compound & space group & system & observed & functional & remark & result \\
\hline
TaTiCaNaO₆ & Pc & - & - & hybrid DFT (HSE06) & - & theoretical Eg^dir 4.12 eV \\
K3BAs2 & C2/c & - & - & DFT (r2SCAN) & - & bulk modulus K 19 GPa \\
Cu2SnSe2S & Cc & - & - & hybrid DFT (HSE06) & - & theoretical Eg^dir 0.28 eV \\
Sc2Cu17 & P63/mmc & (0001) surface & - & DFT (r2SCAN) & - & surface energy per unit area 1.55 J m-2 \\
CdI2-type titanium(IV) telluride & - & - & - & DFT (r2SCAN) & - & ωp,mid/ωp,max (principal values) 1; flat-surface solar absorptance 54 %; T_vis (daylight, 10 nm thick film) 42 %; −ε1/ε2 at 633 nm 0.00; optical reflectance for 633 nm light 35 %; variation of reflectance R with polarisation at 633 nm 1 points \\
Pt₃Rh₁₃ & Amm2 & - & - & DFT (PBEsol) & - & modulus of rigidity (G) 160 GPa; E 407 GPa \\
Al₅Co₆Mn & Cmmm & - & - & DFT (r2SCAN) & - & bulk modulus K 178 GPa \\
IrCaB & Cmce & - & - & DFT (r2SCAN) & - & theoretical VBM–CBM gap 0.00 eV \\
FeMnLaGe₂ & I-4m2 & - & - & DFT (r2SCAN) & - & modulus of rigidity (G) 59 GPa; E 144 GPa \\
AlCdCuTe₃ & Cm & - & - & hybrid DFT (HSE06) & - & theoretical Eg^dir 1.47 eV; theoretical band gap with SOC 1.32 eV; calculated density 5.40 g/cm^3; signed distance to the hull of all other phases (positive above) 19 meV/atom \\
Ti3Sn7O20 & Cmmm & - & - & HSE06 with independent particles & - & Vd (HSE06 bands) 28.4; electronic dielectric constant ε∞ (HSE06, IPA) 4.11; linear absorption coefficient at a wavelength of 193 nm from HSE06 hybrid-functional bands 47.43 per μm \\
CuLaGe₂ (001) surface & Cmcm & - & - & DFT (r2SCAN) & - & surface energy per unit area 0.98 J m-2 \\
Sc5MgIn2 & P4/mmm & (112) surface & - & DFT (r2SCAN) & - & E_vac − EF 3.80 eV \\
GaZnPS & R3m & - & - & r2SCAN with independent particles and HSE06's gap & - & reciprocal dispersive power 13.2; spread in the absorption edge across light polarizations 0.11 eV; high-frequency dielectric constant ε∞ in the independent-particle approximation 6.89; maximum theoretical power conversion efficiency (PCE) of a solar absorber layer 500 nm thick 2.9 %; absorption coefficient at 589 nm 0.00 per μm \\
Pd₅MnS & P4/mmm & - & - & DFT (r2SCAN) & - & modulus of rigidity (G) 50 GPa; E 135 GPa \\
InRh₃Ca₂ & R-3m & - & - & r2SCAN, from the Fermi surface & - & average Drude plasma frequency 3.84 eV \\
SrCa3Si4 & Pmm2 & - & - & DFT (r2SCAN) & - & formation energy from the elements -0.58 eV atom⁻¹ \\
SrNiIn4 & Cmcm & - & - & anisotropic Eliashberg theory in r2SCAN & - & anisotropic Eliashberg Tc (r2SCAN, with any spin-orbit correction) 0.0 K \\
magnesium metagermanate & R3c & - & MgGeO3 (R-3): highest zone-centre phonon = 719 cm⁻¹ (powder, 293 K, Raman spectroscopy) & r2SCANh & without LO-TO splitting & highest Γ-point phonon frequency 775 cm⁻¹ \\
MnPdCr4S8 & F-43m & temperature: 300 & - & Boltzmann equation in r2SCAN & - & average relative linewidth ⟨Γ/ω⟩ at 300 K from the r2SCAN phonon Boltzmann equation 1.27 %; relative coherence contribution to the lattice thermal conductivity at 300 K (BTE, r2SCAN) 8.83 % \\
YAg4Al2 & I4/mmm & - & - & a learned potential, quasi-harmonic to first order, on a structure that the potential relaxed and DFT didn't & - & direction-averaged linear CTE at 300 K (MLIP) 15.8 ppm/K; mean αL (ML potential, 300–1000 K) 16.3 ppm/K; Grüneisen γ (300 K, ML potential) 2.16; thermal pressure coefficient at 300 K from a machine-learning potential 4.74 MPa/K; αa(300 K) from a machine-learned interatomic potential 16.3 ppm/K; coefficient of thermal expansion in the b direction at 300 K calculated with a machine learning interatomic potential 16.3 ppm/K \\
FeMnB₂ & P2₁/m & - & - & DFT (r2SCAN) & - & average interband ε2 from 800 to 2500 nm 34.8; ⟨σ_abs⟩/V over the 700–1350 nm band for a small sphere in H₂O 4.8 μm² per μm³; ⟨σ_abs⟩/V over the 400–700 nm band for a small sphere in H₂O 15.5 μm² per μm³ \\
Y₃S₄ & Cmmm & - & - & anisotropic Eliashberg theory in r2SCAN & - & anisotropic Eliashberg Tc (r2SCAN, with any spin-orbit correction) 0.1 K \\
Sb₃AsS₆ & Pmn2₁ & start: r²SCAN & - & G0W0 from r2SCAN & - & minimum direct band gap Eg (G0W0 on r2SCAN) 1.65 eV; minimum direct gap minus fundamental gap from G0W0 on top of r2SCAN 0.01 eV \\